Calculations on LiBeAs [P4/nmm] with HSE06 yield a lattice contribution to the a-axis thermal conductivity at room temperature (HSE06 + BTE) of 10.56 W/m·K, a κL along b at room temperature (BTE, HSE06) of 10.56 W/m·K, a c-axis lattice thermal conductivity at room temperature from the Boltzmann transport equation with HSE06 of 5.10 W/m·K, a phonon mean free path at 50% cumulative lattice thermal conductivity at room temperature (BTE, HSE06) of 18.5 nm, an isotopically pure mean κL at room temperature (HSE06, BTE) of 8.77 W/m·K and a τ_4ph⁻¹/τ_tot⁻¹ for heat-carrying phonons at room temperature (HSE06, Boltzmann equation) of 9.8 %.
With HSE06, we obtain for BaY₂O₄ [Pnma] a lattice contribution to the a-axis thermal conductivity at room temperature (HSE06 + BTE) of 3.67 W/m·K, a κL along b at room temperature (BTE, HSE06) of 8.14 W/m·K, a c-axis lattice thermal conductivity at room temperature from the Boltzmann transport equation with HSE06 of 3.10 W/m·K, a phonon mean free path at 50% cumulative lattice thermal conductivity at room temperature (BTE, HSE06) of 26.8 nm, an isotopically pure mean κL at room temperature (HSE06, BTE) of 4.99 W/m·K and a τ_4ph⁻¹/τ_tot⁻¹ for heat-carrying phonons at room temperature (HSE06, Boltzmann equation) of 5.4 %. In experiments on it, the thermal conductivity is 3.9 W/(m K) (polycrystal, 88% dense, 298 K, laser flash with Neumann-Kopp heat capacity) and the thermal conductivity is 3.1 W/(m K) (orthorhombic, 298 K).
With HSE06, we obtain for Y₂ZrO₅ [Cmc2₁] a lattice contribution to the a-axis thermal conductivity at room temperature (HSE06 + BTE) of 10.62 W/m·K, a κL along b at room temperature (BTE, HSE06) of 7.71 W/m·K, a c-axis lattice thermal conductivity at room temperature from the Boltzmann transport equation with HSE06 of 10.52 W/m·K, a phonon mean free path at 50% cumulative lattice thermal conductivity at room temperature (BTE, HSE06) of 56.9 nm, an isotopically pure mean κL at room temperature (HSE06, BTE) of 9.64 W/m·K and a τ_4ph⁻¹/τ_tot⁻¹ for heat-carrying phonons at room temperature (HSE06, Boltzmann equation) of 8.6 %.
With HSE06, we obtain for Gd₂AsO₅ [P4/n] (remark: without scattering by spins) a lattice contribution to the a-axis thermal conductivity at room temperature (HSE06 + BTE) of 3.84 W/m·K, a κL along b at room temperature (BTE, HSE06) of 3.84 W/m·K, a c-axis lattice thermal conductivity at room temperature from the Boltzmann transport equation with HSE06 of 4.54 W/m·K, an isotopically pure mean κL at room temperature (HSE06, BTE) of 4.10 W/m·K and a highest principal lattice thermal conductivity at room temperature from the Peierls–Boltzmann equation with the HSE06 hybrid functional of 4.54 W/m·K.
With HSE06, we obtain for FeAl3 [P42/mnm] a lattice contribution to the a-axis thermal conductivity at room temperature (HSE06 + BTE) of 11.06 W/m·K, a κL along b at room temperature (BTE, HSE06) of 11.06 W/m·K, a c-axis lattice thermal conductivity at room temperature from the Boltzmann transport equation with HSE06 of 8.92 W/m·K, a phonon mean free path at 50% cumulative lattice thermal conductivity at room temperature (BTE, HSE06) of 51.4 nm, an isotopically pure mean κL at room temperature (HSE06, BTE) of 10.37 W/m·K and a τ_4ph⁻¹/τ_tot⁻¹ for heat-carrying phonons at room temperature (HSE06, Boltzmann equation) of 3.3 %. As measured, FeAl3 (C2/m) has a thermal conductivity of 7.95 W/(m K) (thin reaction layer between steel and cast Al).
Calculations on Cu₃(PO₄)₂ [P1̄] with HSE06 (remark: without scattering by spins) yield a lattice contribution to the a-axis thermal conductivity at room temperature (HSE06 + BTE) of 7.57 W/m·K, a κL along b at room temperature (BTE, HSE06) of 4.12 W/m·K, a c-axis lattice thermal conductivity at room temperature from the Boltzmann transport equation with HSE06 of 7.68 W/m·K, an isotopically pure mean κL at room temperature (HSE06, BTE) of 6.82 W/m·K and a highest principal lattice thermal conductivity at room temperature from the Peierls–Boltzmann equation with the HSE06 hybrid functional of 10.05 W/m·K.
Calculations on Sr2Zr7O16 [R-3] with HSE06 yield a lattice contribution to the a-axis thermal conductivity at room temperature (HSE06 + BTE) of 5.43 W/m·K, a κL along b at room temperature (BTE, HSE06) of 5.43 W/m·K, a c-axis lattice thermal conductivity at room temperature from the Boltzmann transport equation with HSE06 of 6.40 W/m·K, a phonon mean free path at 50% cumulative lattice thermal conductivity at room temperature (BTE, HSE06) of 36.1 nm, an isotopically pure mean κL at room temperature (HSE06, BTE) of 5.77 W/m·K and a τ_4ph⁻¹/τ_tot⁻¹ for heat-carrying phonons at room temperature (HSE06, Boltzmann equation) of 3.8 %.
Calculations on Ni-diopside (CaNiSi₂O₆) with HSE06 (remark: without scattering by spins) yield a lattice contribution to the a-axis thermal conductivity at room temperature (HSE06 + BTE) of 5.88 W/m·K, a κL along b at room temperature (BTE, HSE06) of 5.36 W/m·K, a c-axis lattice thermal conductivity at room temperature from the Boltzmann transport equation with HSE06 of 9.60 W/m·K, an isotopically pure mean κL at room temperature (HSE06, BTE) of 7.06 W/m·K and a highest principal lattice thermal conductivity at room temperature from the Peierls–Boltzmann equation with the HSE06 hybrid functional of 9.80 W/m·K.
With HSE06, we obtain for CaY₂Te₄ [P2/m] a lattice contribution to the a-axis thermal conductivity at room temperature (HSE06 + BTE) of 3.27 W/m·K, a κL along b at room temperature (BTE, HSE06) of 3.94 W/m·K, a c-axis lattice thermal conductivity at room temperature from the Boltzmann transport equation with HSE06 of 2.31 W/m·K, a phonon mean free path at 50% cumulative lattice thermal conductivity at room temperature (BTE, HSE06) of 23.3 nm, an isotopically pure mean κL at room temperature (HSE06, BTE) of 3.10 W/m·K and a τ_4ph⁻¹/τ_tot⁻¹ for heat-carrying phonons at room temperature (HSE06, Boltzmann equation) of 7.3 %.
With HSE06, we obtain for Ca₄Nb₂O₉ [P3̄c1] a lattice contribution to the a-axis thermal conductivity at room temperature (HSE06 + BTE) of 3.94 W/m·K, a κL along b at room temperature (BTE, HSE06) of 3.94 W/m·K, a c-axis lattice thermal conductivity at room temperature from the Boltzmann transport equation with HSE06 of 4.58 W/m·K, a phonon mean free path at 50% cumulative lattice thermal conductivity at room temperature (BTE, HSE06) of 25.8 nm, an isotopically pure mean κL at room temperature (HSE06, BTE) of 4.18 W/m·K and a τ_4ph⁻¹/τ_tot⁻¹ for heat-carrying phonons at room temperature (HSE06, Boltzmann equation) of 4.7 %.
With HSE06, we obtain for delafossite CuGaO₂ [R3̄m] a lattice contribution to the a-axis thermal conductivity at room temperature (HSE06 + BTE) of 24.32 W/m·K, a κL along b at room temperature (BTE, HSE06) of 24.32 W/m·K, a c-axis lattice thermal conductivity at room temperature from the Boltzmann transport equation with HSE06 of 44.77 W/m·K, a phonon mean free path at 50% cumulative lattice thermal conductivity at room temperature (BTE, HSE06) of 145.7 nm, an isotopically pure mean κL at room temperature (HSE06, BTE) of 31.69 W/m·K and a τ_4ph⁻¹/τ_tot⁻¹ for heat-carrying phonons at room temperature (HSE06, Boltzmann equation) of 8.6 %.
Calculations on Cu₃Mg(OH)₆Cl₂ [P3̄m1] with HSE06+D3 (remark: without scattering by spins) yield a lattice contribution to the a-axis thermal conductivity at room temperature (HSE06 + BTE) of 6.01 W/m·K, a κL along b at room temperature (BTE, HSE06) of 6.01 W/m·K, a c-axis lattice thermal conductivity at room temperature from the Boltzmann transport equation with HSE06 of 2.25 W/m·K, a highest principal lattice thermal conductivity at room temperature from the Peierls–Boltzmann equation with the HSE06 hybrid functional of 6.01 W/m·K and an isotopically pure mean κL at room temperature (HSE06, BTE) of 4.86 W/m·K.
Calculations on Ga2AlP3 [I-4m2] with HSE06 yield a lattice contribution to the a-axis thermal conductivity at room temperature (HSE06 + BTE) of 55.72 W/m·K, a κL along b at room temperature (BTE, HSE06) of 55.72 W/m·K, a c-axis lattice thermal conductivity at room temperature from the Boltzmann transport equation with HSE06 of 40.60 W/m·K, a phonon mean free path at 50% cumulative lattice thermal conductivity at room temperature (BTE, HSE06) of 732.3 nm, an isotopically pure mean κL at room temperature (HSE06, BTE) of 52.31 W/m·K and a τ_4ph⁻¹/τ_tot⁻¹ for heat-carrying phonons at room temperature (HSE06, Boltzmann equation) of 6.7 %.
Calculations on spinel CdIn₂O₄ with HSE06 yield a lattice contribution to the a-axis thermal conductivity at room temperature (HSE06 + BTE) of 17.23 W/m·K, a κL along b at room temperature (BTE, HSE06) of 17.23 W/m·K, a c-axis lattice thermal conductivity at room temperature from the Boltzmann transport equation with HSE06 of 17.23 W/m·K, a phonon mean free path at 50% cumulative lattice thermal conductivity at room temperature (BTE, HSE06) of 210.5 nm, an isotopically pure mean κL at room temperature (HSE06, BTE) of 17.35 W/m·K and a τ_4ph⁻¹/τ_tot⁻¹ for heat-carrying phonons at room temperature (HSE06, Boltzmann equation) of 4.5 %.
Calculations on chalcopyrite ZnSiP₂ with HSE06 yield a lattice contribution to the a-axis thermal conductivity at room temperature (HSE06 + BTE) of 27.21 W/m·K, a κL along b at room temperature (BTE, HSE06) of 27.21 W/m·K, a c-axis lattice thermal conductivity at room temperature from the Boltzmann transport equation with HSE06 of 27.99 W/m·K, a phonon mean free path at 50% cumulative lattice thermal conductivity at room temperature (BTE, HSE06) of 518.9 nm, an isotopically pure mean κL at room temperature (HSE06, BTE) of 28.47 W/m·K and a τ_4ph⁻¹/τ_tot⁻¹ for heat-carrying phonons at room temperature (HSE06, Boltzmann equation) of 6.0 %.
With HSE06, we obtain for Ga₅P₃Te₃ [Pmm2] (remark: k-mesh untested) a lattice contribution to the a-axis thermal conductivity at room temperature (HSE06 + BTE) of 10.59 W/m·K, a κL along b at room temperature (BTE, HSE06) of 3.32 W/m·K, a c-axis lattice thermal conductivity at room temperature from the Boltzmann transport equation with HSE06 of 3.80 W/m·K, an isotopically pure mean κL at room temperature (HSE06, BTE) of 6.18 W/m·K and a highest principal lattice thermal conductivity at room temperature from the Peierls–Boltzmann equation with the HSE06 hybrid functional of 10.59 W/m·K.
Calculations on Zn2SnGeN4 [Pmn21] with HSE06 yield a lattice contribution to the a-axis thermal conductivity at room temperature (HSE06 + BTE) of 50.05 W/m·K, a κL along b at room temperature (BTE, HSE06) of 42.31 W/m·K, a c-axis lattice thermal conductivity at room temperature from the Boltzmann transport equation with HSE06 of 49.33 W/m·K, a phonon mean free path at 50% cumulative lattice thermal conductivity at room temperature (BTE, HSE06) of 401.0 nm, an isotopically pure mean κL at room temperature (HSE06, BTE) of 50.90 W/m·K and a τ_4ph⁻¹/τ_tot⁻¹ for heat-carrying phonons at room temperature (HSE06, Boltzmann equation) of 3.3 %.
With HSE06, we obtain for TmCuTe2 [R-3m] a lattice contribution to the a-axis thermal conductivity at room temperature (HSE06 + BTE) of 2.40 W/m·K, a κL along b at room temperature (BTE, HSE06) of 2.40 W/m·K, a c-axis lattice thermal conductivity at room temperature from the Boltzmann transport equation with HSE06 of 2.74 W/m·K, a phonon mean free path at 50% cumulative lattice thermal conductivity at room temperature (BTE, HSE06) of 41.4 nm, an isotopically pure mean κL at room temperature (HSE06, BTE) of 2.52 W/m·K and a τ_4ph⁻¹/τ_tot⁻¹ for heat-carrying phonons at room temperature (HSE06, Boltzmann equation) of 22.0 %.
Calculations on Be₂PN₃ [Cmc2₁] with HSE06 yield a lattice contribution to the a-axis thermal conductivity at room temperature (HSE06 + BTE) of 102.76 W/m·K, a κL along b at room temperature (BTE, HSE06) of 117.64 W/m·K, a c-axis lattice thermal conductivity at room temperature from the Boltzmann transport equation with HSE06 of 143.78 W/m·K, a phonon mean free path at 50% cumulative lattice thermal conductivity at room temperature (BTE, HSE06) of 139.6 nm, an isotopically pure mean κL at room temperature (HSE06, BTE) of 121.62 W/m·K and a τ_4ph⁻¹/τ_tot⁻¹ for heat-carrying phonons at room temperature (HSE06, Boltzmann equation) of 2.6 %.
Calculations on K₂GeSe₃ [P1̄] with HSE06 yield a lattice contribution to the a-axis thermal conductivity at room temperature (HSE06 + BTE) of 0.43 W/m·K, a κL along b at room temperature (BTE, HSE06) of 0.39 W/m·K, a c-axis lattice thermal conductivity at room temperature from the Boltzmann transport equation with HSE06 of 0.42 W/m·K, a phonon mean free path at 50% cumulative lattice thermal conductivity at room temperature (BTE, HSE06) of 7.3 nm, an isotopically pure mean κL at room temperature (HSE06, BTE) of 0.42 W/m·K and a τ_4ph⁻¹/τ_tot⁻¹ for heat-carrying phonons at room temperature (HSE06, Boltzmann equation) of 21.7 %.
Calculations on orthorhombic MgGeN2 [Pna21] with HSE06 yield a lattice contribution to the a-axis thermal conductivity at room temperature (HSE06 + BTE) of 64.09 W/m·K, a κL along b at room temperature (BTE, HSE06) of 67.29 W/m·K, a c-axis lattice thermal conductivity at room temperature from the Boltzmann transport equation with HSE06 of 69.41 W/m·K, a phonon mean free path at 50% cumulative lattice thermal conductivity at room temperature (BTE, HSE06) of 293.0 nm, an isotopically pure mean κL at room temperature (HSE06, BTE) of 73.82 W/m·K and a τ_4ph⁻¹/τ_tot⁻¹ for heat-carrying phonons at room temperature (HSE06, Boltzmann equation) of 1.9 %.
With HSE06, we obtain for Ca₃GaN₃ [P6₃/m] a lattice contribution to the a-axis thermal conductivity at room temperature (HSE06 + BTE) of 6.76 W/m·K, a κL along b at room temperature (BTE, HSE06) of 6.76 W/m·K, a c-axis lattice thermal conductivity at room temperature from the Boltzmann transport equation with HSE06 of 8.42 W/m·K, a phonon mean free path at 50% cumulative lattice thermal conductivity at room temperature (BTE, HSE06) of 47.4 nm, an isotopically pure mean κL at room temperature (HSE06, BTE) of 7.40 W/m·K and a τ_4ph⁻¹/τ_tot⁻¹ for heat-carrying phonons at room temperature (HSE06, Boltzmann equation) of 3.5 %.
With HSE06, we obtain for orthorhombic CaTiO3 [Pnma] a lattice contribution to the a-axis thermal conductivity at room temperature (HSE06 + BTE) of 3.21 W/m·K, a κL along b at room temperature (BTE, HSE06) of 2.89 W/m·K, a c-axis lattice thermal conductivity at room temperature from the Boltzmann transport equation with HSE06 of 2.94 W/m·K, a phonon mean free path at 50% cumulative lattice thermal conductivity at room temperature (BTE, HSE06) of 1.2 nm, an isotopically pure mean κL at room temperature (HSE06, BTE) of 3.03 W/m·K and a τ_4ph⁻¹/τ_tot⁻¹ for heat-carrying phonons at room temperature (HSE06, Boltzmann equation) of 21.0 %. Experimentally, CaTiO3 (Pnma) has a thermal conductivity of 4.7 W/(m K) (298 K).
With HSE06, we obtain for CdGa4Sb4Se [R3m] a lattice contribution to the a-axis thermal conductivity at room temperature (HSE06 + BTE) of 13.18 W/m·K, a κL along b at room temperature (BTE, HSE06) of 13.18 W/m·K, a c-axis lattice thermal conductivity at room temperature from the Boltzmann transport equation with HSE06 of 8.08 W/m·K, a phonon mean free path at 50% cumulative lattice thermal conductivity at room temperature (BTE, HSE06) of 175.1 nm, an isotopically pure mean κL at room temperature (HSE06, BTE) of 11.71 W/m·K and a τ_4ph⁻¹/τ_tot⁻¹ for heat-carrying phonons at room temperature (HSE06, Boltzmann equation) of 16.3 %.